Computed values

Within GGA-PBE, hexagonal Cs2Se (cesium selenide) [P63/mmc] (under 1 GPa pressure) (remark: doubtful) is found to have a hole mass (harmonic mean over directions) of 0.875 m_e.
In experiments on InSb (F-43m), the formation enthalpy is -0.158 eV/atom (298.15 K). wurtzite InSb (wurtzite-type initial configuration) was studied in PET-MAD-S 1.6 (machine-learned potential), where its formation energy equals -0.23 eV/atom.
Within vdW-DF, monoclinic ordered AgIn0.5Ga0.5O2 [C2/m] is found to have a calculated smallest direct gap of 1.025 eV.
Within SevenNet-0+D3(BJ) (machine-learned potential), Zn2HfO4 [Fd-3m] is found to have a formation energy of -2.23 eV/atom.
monoclinic Ge3Si2C3 [Pm] (+0.8% (100) biaxial strain) was studied in MACE-MPA-0 (machine-learned potential), where its volume equals 14.0 Å³/atom.
When Cu (Fm-3m) at ambient pressure is measured, the volume is 11.50 Å³/atom (diffraction). face-centered cubic Cu (under 9 GPa pressure) was studied in GFN1-xTB (tight binding), where its volume equals 12.7 Å³/atom.
BaMg2P2 [P-3m1] (+1.5% biaxial strain in the (0001) plane) was studied in GGA-PBEsol, where its calculated band gap equals 1.08 eV.
monoclinic ordered CoNiSi0.5Ge1.5 [Pm] was studied in DFT-LDA, where its formation energy equals -0.35 eV/atom.
Fe3Co2Pt [P2/m] (-0.75% biaxial strain in the (001) plane) was studied in GGA-PBE, where its volume equals 12.3 Å³/atom.
hexagonal GeZrN2 [P-6m2] was studied in GGA-PBE, where its volume equals 12.9 Å³/atom.
Within MACE-MPA-0 (machine-learned potential), Heusler MgNi2In is found to have a volume of 14.8 Å³/atom.
BN [Fmm2] (+4.5% biaxial strain in the (010) plane) was studied in DFT-LDA, where its energy relative to the unstrained cell equals 110.5 meV/atom and its mean in-plane stress, positive in tension equals 41.30 GPa.